Simulation summary

HSE03 gives tetragonal NbSiAs [No. 129] (-3% (110) biaxial strain, out-of-plane dimension fixed) a calculated electronic band gap of 0.00 eV. In the lab, unstrained NbSiAs (P4/nmm) shows a band gap of 0 eV (a metal, no gap). DFT-HSE06 predicts that trigonal InLiTe<sub>2</sub> [No. 164] (-0.75% uniaxial deformation along [11-20]) has a calculated electronic band gap of 0.71 eV. Measurements on unstrained InLiTe2 (chalcopyrite, I-42d) find a band gap of 1.46 eV. DFT-HSE06 predicts that monoclinic Ta<sub>2</sub>O<sub>5</sub> [No. 12] (biaxially strained by +1% in the (100) plane) has a calculated electronic band gap of 4.17 eV. In the lab, unstrained Ta2O5 (phase not stated) shows a band gap of 3.9 eV. DFT (LDA) predicts that WV3N4 [Pmm2] has a calculated electronic band gap of 0.00 eV. DFT-PBEsol gives monoclinic Sn<sub>3</sub>Si<sub>2</sub>Ge<sub>2</sub>C<sub>3</sub> [No. 8] a calculated electronic band gap of 0.00 eV. DFT-HSE06 gives orthorhombic NbSi<sub>2</sub> [No. 63] (biaxially strained by +1.2% in the (001) plane) a calculated electronic band gap of 0.00 eV. Measurements on unstrained NbSi2 (phase not stated) find a band gap of 0 eV (metallic, no gap). HISS gives tetragonal Ti<sub>6</sub>Si<sub>2</sub>C [No. 123] a calculated electronic band gap of 0.00 eV. N12-SX predicts that HfFeNiSi2 [I-4m2] (-2.4% uniaxial strain along [001], other dimensions held) has a calculated electronic band gap of 0.00 eV. DFT (LDA) gives monoclinic BiSeBr [No. 11] a calculated electronic band gap of 1.12 eV. In the lab, BiSeBr (Pnma) shows an optical gap of 1.54 eV (light polarised E perpendicular to c). HISS gives orthorhombic Zn<sub>5</sub>Hf [No. 65] a calculated electronic band gap of 0.00 eV. DFT-HSE06 predicts that Rb3KS2 [P-4m2] has a calculated electronic band gap of 2.94 eV. optB86b-vdW predicts that monoclinic PtSnVSe<sub>6</sub> [No. 8] has a calculated electronic band gap of 0.00 eV.